Calculations on L12 FePd3 (space group Pm-3m) with hybrid DFT (HSE06) yield a net moment of 1.16 μB/atom. Experimentally, it has a saturation moment per atom of 1 μB (Cu3Au type, approximate value).
Calculations on ThSi2-type BaGe$_2$ with B3LYP yield an energy of formation of -0.50 eV/atom.
With r2SCAN+D3, we obtain for thenardite (Na$_2$SO$_4$) an electronic permittivity of 2.21.
Calculations on CaZn2N2 (space group P-3m1) with rVV10 yield a volume of 12.8 Å³/atom.
Calculations on NaCl-type LaTe with revTPSS yield an elastic constant C33 of 155 GPa, an elastic constant C44 of 7.4 GPa and an elastic constant C66 of 7.4 GPa.
Calculations on mcconnellite (CuCrO$_2$) with PBE+D3 (remark: the highest of several in any direction) yield a LO phonon at Γ of 718 cm⁻¹.
Calculations on rock salt BaO with vdW-DF2 yield an energy of formation of -2.90 eV/atom. In the lab, it shows a formation enthalpy of -553.5 kJ/mol (NaCl type, 298 K).
Calculations on RbTbSe$_2$ (space group R$\bar{3}$m, rhombohedral) with revPBE yield a lattice constant a of 4.304 Å and a lattice constant c of 24.332 Å. As measured, it has a = 4.22, c = 23.631 Å (153 K, X-ray diffraction).
Calculations on B2 ScIr (space group Pm$\bar{3}$m, cubic) with DFT (r2SCAN) yield a volume of 16.6 Å³/atom. Experimentally, it has a volume of 16.48 Å³/atom (diffraction).
Calculations on YNi$_2$B$_2$C (space group I4/mmm, tetragonal) with hybrid DFT (HSE06) yield an energy of formation of -0.49 eV/atom.
Calculations on thiospinel ZnCr$_2$S$_4$ with revPBE yield a spin moment of Cr of 2.67 μB.
Calculations on C40 NbSi$_2$ with MACE-MPA-0 (a learned potential that was trained on PBE), at its own relaxed structure and not DFT's yield a volume of 14.7 Å³/atom. Experiment gives it a volume of 14.60 Å³/atom (diffraction).
With revTPSS, we obtain for PbVO$_3$Cl (space group Pnma, orthorhombic) a lattice constant a of 10.138 Å, a lattice constant b of 5.279 Å and a lattice constant c of 7.137 Å. When PbVO3Cl (Pnma) is measured, a = 10.058, b = 5.289, c = 7.187 Å (single crystal, 298 K, single-crystal X-ray diffraction, on the paper's own axes).
With optB86b-vdW, we obtain for SrGe2 (space group P-3m1) an energy of formation of -0.56 eV/atom.
With r2SCAN+D4, we obtain for Ba2CoWO6 (space group Fm-3m, No. 225) a spin moment of Co of 2.60 μB. In experiments on it, the ordered moment is 2 μB (cubic double perovskite, rock-salt ordered, powder, for Co, 2 K, neutron diffraction).
With revTPSS, we obtain for NaIn(TeO3)2 (space group Pbca) a lattice constant a of 8.181 Å, a lattice constant b of 13.649 Å and a lattice constant c of 10.787 Å. In experiments on it, a = 8.265, b = 13.568, c = 10.673 Å (298 K, diffraction, on the paper's own axes).
Calculations on pyrite-type RhSe$_2$ (space group Pa$\bar{3}$, cubic) with BLYP yield a lattice constant a of 6.231 Å. Experiment gives RhSe2 (Pa-3) a = 6.002 Å (pyrite).
With HSEsol, we obtain for Na$_2$Ti$_3$O$_7$ (space group P2$_1$/m, monoclinic) (remark: without LO-TO splitting) a top optical phonon of 947 cm-1.
With BLYP, we obtain for CeN (space group Fm-3m) a net moment of 0.28 μB/atom.
With MACE-MPA-0 (a learned potential that was trained on PBE), at its own relaxed structure and not DFT's, we obtain for NaI (space group Fm-3m) a volume of 34.9 Å³/atom. Experiment gives NaI (Fm-3m) a volume of 33.90 Å³/atom (diffraction).
Calculations on RbCoF$_3$ (space group Pm$\bar{3}$m, cubic) with HSEsol yield a volume of 13.6 Å³/atom.
Calculations on Cr$_2$SiO$_4$ (space group Fddd, orthorhombic) with DFT (LDA) (remark: it relaxed far from the starting structure) yield a computed band gap of 1.10 eV.
With SCAN, we obtain for LiCa$_3$OsO$_6$ (space group R$\bar{3}$c, rhombohedral) a spin moment of Os of 1.30 μB. Experimentally, it has an ordered moment of 2.2 μB (for Os, neutron powder diffraction).
Calculations on rhombohedral Sb$_2$Te$_3$ (on the r2SCAN+rVV10 structure) with DD-RSH-CAM yield a computed least direct gap of 0.30 eV.
With PBE0, we obtain for Ba$_3$Bi$_2$TeO$_9$ (space group P$\bar{3}$c1, trigonal) a lattice constant a of 6.197 Å and a lattice constant c of 14.820 Å. In the lab, it shows a = 6.183, c = 14.864 Å (diffraction).
With vdW-DF-cx, we obtain for BaAl$_4$Se$_7$ (space group Pc, monoclinic) an energy of formation of -1.10 eV/atom.
Calculations on Nd2Zr2O7 (space group Fd-3m) with r2SCANh yield a Debye temperature of 539 K. Experiment gives Nd2Zr2O7 (Fd-3m) a Debye temperature of 514 K (pyrochlore, powder, calorimetric, heat capacity).
With BLYP, we obtain for D023 ZrAl3 (space group I4/mmm) an energy of formation of -0.48 eV/atom. Measurements on ZrAl3 (I4/mmm) find a formation enthalpy of -206.4 kJ/mol, or -0.5348 eV/atom (D023 tetragonal (tI16), 298 K, solution calorimetry in liquid Al).
Calculations on K$_2$Au$_2$SnS$_4$ (space group P$\bar{1}$, triclinic) with DFT-PBEsol yield a computed least direct gap of 1.82 eV.
Calculations on L12 NbRh$_3$ with r2SCAN0 yield a lattice constant a of 3.834 Å. In the lab, it shows a = 3.865 Å (diffraction).
With AM05, we obtain for D0a NbNi$_3$ an energy of formation of -0.33 eV/atom. When it is measured, the formation enthalpy is -130 kJ/mol (give or take 0.049, by calorimetry).
With hybrid DFT (HSE06), we obtain for perovskite LaRhO$_3$ a volume of 12.4 Å³/atom. In the lab, it shows a volume of 12.43 Å³/atom (294 K, diffraction).